NaLi4VO4 (No. 59) was studied in PBE+U, where its highest spin moment of any atom equals 1.850 μ_B. Within rev-vdW-DF2, HfZr2VS8 (No. 156) is found to have a highest spin moment of any atom of 1.150 μ_B. SrV2P4O14 (No. 2) was studied in DFT-r2SCAN, where its highest spin moment of any atom equals 1.862 μ_B. Within DFT-r2SCAN, BaFe7O9 (No. 25) is found to have a highest spin moment of any atom of 3.930 μ_B. Rb2MnCu3F10 (No. 2) was studied in PBE+U, where its highest spin moment of any atom equals 4.590 μ_B. Within DFT-HSE06, Ge2VSbTe5 (No. 156) (-1.5% biaxial strain parallel to (0001)) (remark: doubtful: the run may have ended in a false, metastable or unconverged electronic or spin state) is found to have a highest spin moment of any atom of 2.473 μ_B. FeGaO3 (No. 155) was studied in DFT-PBEsol (remark: not the ground state), where its highest spin moment of any atom equals 3.680 μ_B. Experiment gives FeGaO3 (Pna21) an ordered moment of 3.9 μB (for Fe, Fe1 site). Within DFT-r2SCAN, MgFeCr4O8 (Imm2) (+1.5% uniaxial strain along [100]) is found to have a highest spin moment of any atom of 3.567 μ_B. FeOF (No. 31) (-1.2% biaxial strain parallel to (001)) was studied in DFT (LDA), where its highest spin moment of any atom equals 3.792 μ_B. Measurements on unstrained FeOF (P42/mnm) find an ordered moment of 4.8 μB (for Fe, 4.2 K). Cs4Co2O5 (No. 15) was studied in DFT-r2SCAN, where its highest spin moment of any atom equals 2.810 μ_B. Within DFT-PBE, Zr2NbCo (No. 121) is found to have a highest spin moment of any atom of 0.000 μ_B. Within DFT-PBEsol, K2CoI4 (No. 11) is found to have a highest spin moment of any atom of 2.223 μ_B. Within DFT-PBE, Hf3Ni4Ge4 (No. 71) is found to have a highest spin moment of any atom of 0.000 μ_B. MnS (No. 166) (+1.6% [0001] uniaxial strain, lateral dimensions fixed) was studied in DFT-PBE, where its highest spin moment of any atom equals 4.058 μ_B, its strain energy Es equals 1.283 meV atom⁻¹ and its tension-positive uniaxial stress equals 2.000 GPa. As measured, unstrained MnS (α, Fm-3m) has an ordered moment of 5 μB (for Mn, low temperature, neutron diffraction). EuCo2Al9 (No. 191) (at 15 gigapascals) was studied in DFT-PBEsol, where its highest spin moment of any atom equals 6.694 μ_B. Mn2CoBGe (I4/mcm) was studied in DFT-PBE, where its highest spin moment of any atom equals 1.390 μ_B. Within DFT-PBEsol, BaSrMnWO6 (F-43m) (at 12 GPa) (remark: doubtful: the run may have ended in a false, metastable or unconverged electronic or spin state) is found to have a highest spin moment of any atom of 2.906 μ_B. Within DFT-r2SCAN, La4TiV2O12 (No. 1) is found to have a highest spin moment of any atom of 0.950 μ_B. K2MnF5 (No. 12) was studied in DFT-r2SCAN, where its highest spin moment of any atom equals 3.750 μ_B. Within DFT-r2SCAN, Ni2FeNbO6 (No. 146) is found to have a highest spin moment of any atom of 4.080 μ_B. Eu3Y7RhCd3 (No. 194) was studied in PBE+U, where its highest spin moment of any atom equals 6.800 μ_B. ZrV2P12 (No. 15) was studied in DFT-PBE, where its highest spin moment of any atom equals 1.110 μ_B. Within DFT-r2SCAN, YNi3Al4O12 (No. 204) is found to have a highest spin moment of any atom of 0.950 μ_B. Within vdW-DF-cx, CsTiCl3 (No. 194) (-1% biaxial strain parallel to (0001)) (remark: doubtful: the k-mesh, or the interpolation on it, may be too coarse) is found to have a highest spin moment of any atom of 0.981 μ_B. MnZrO3 (R3c) was studied in DFT-r2SCAN (remark: not the ground state), where its highest spin moment of any atom equals 4.496 μ_B. Within DFT-PBE, LaNdO3 (P3m1) is found to have a highest spin moment of any atom of 2.799 μ_B. MnTe (No. 194) was studied in DFT-PBEsol, where its highest spin moment of any atom equals 3.744 μ_B. In the lab, it shows an ordered moment of 5 μB (NiAs type, for Mn). Within DFT (LDA), ilmenite-type MnSnO3 (+1.5% [1-100] uniaxial strain) is found to have a highest spin moment of any atom of 4.724 μ_B. A sheet of MnBi2Te4 (+3% biaxial strain in its plane) was studied in DFT-PBE, where its highest spin moment of any atom equals 4.250 μ_B, its strain energy Es equals 11.22 meV atom⁻¹ and its avg. in-plane σ2D (tension > 0) equals 2.500 N/m. Within DFT-PBE, CuCr4AlTe8 (F-43m) (+2.4% uniaxial strain along [110], other dimensions held) is found to have a highest spin moment of any atom of 3.005 μ_B, a strain energy Es of 3.825 meV atom⁻¹ and a tension-positive uniaxial stress of 1.922 GPa. cubic spinel CuRh2O4 (+1.5% [110] uniaxial strain, lateral dimensions fixed) was studied in DFT-PBEsol, where its highest spin moment of any atom equals 0.229 μ_B and its strain energy Es equals 1.527 meV atom⁻¹. When unstrained CuRh2O4 (tetragonally distorted spinel, I41/amd) is measured, the ordered moment is 0.56 μB (powder, for Cu, 4 K, neutron scattering). V3MnO4F4 (No. 40) was studied in DFT-r2SCAN, where its highest spin moment of any atom equals 4.080 μ_B.